Computed values

r²SCAN+rVV10 run on Ta₃W₂Ru in Cmm2 finished: atomic volume = 16 A^3/atom
WC run on Li₃ClI₂ in Imm2, -1.5% (001) biaxial strain finished: atomic volume = 28 A^3/atom
GFN1-xTB (tight binding) run on BN in P-6m2, ε_[0001] = +1%, uniaxial finished: atomic volume = 9 A^3/atom [lab value: unstrained BN (F-43m): volume 5.91 Å³/atom (diffraction)]
CHGNet 0.3.0 (machine-learned potential) run on BaPbLu₄O₈ in Amm2, +3% (001) biaxial strain finished: atomic volume = 15 A^3/atom
MACE-MPA-0 (machine-learned potential) run on Sr2TiNbO6 in I4/m, +3% uniaxial strain along [110] finished: atomic volume = 13 A^3/atom
PBEsol run on DyMn₂O₆ in P-31m (remark: not the ground state) finished: atomic volume = 11 A^3/atom
MACE-MPA-0 (machine-learned potential) run on MnCo₂Al in Fm-3m finished: atomic volume = 12 A^3/atom
r²SCAN+rVV10 run on YNi3Zn2 in P6/mmm finished: atomic volume = 14 A^3/atom
r2SCAN run on WO₂ in Fm-3m, 10 GPa finished: atomic volume = 10 A^3/atom [lab value: WO2 (P21/c) at ambient pressure: volume 11.09 Å³/atom (diffraction)]
r2SCAN run on KNa₂CaH₅ in Immm finished: atomic volume = 17 A^3/atom
HSE06 run on CoNiCuSn in Pmmm finished: atomic volume = 13 A^3/atom
MS-PBEl run on Ga₃NAs₂ in P3m1 finished: atomic volume = 19 A^3/atom